Simulation summary

When h-BN [P63/mmc] (-3% biaxial strain in the (0001) plane) is calculated with GW (G0W0@PBEsol), the computed smallest direct gap is 5.446 eV. When BN (hexagonal (h-BN), P63/mmc) is measured, the smallest direct gap is 6.4 eV (film, 300 K, photocurrent spectroscopy).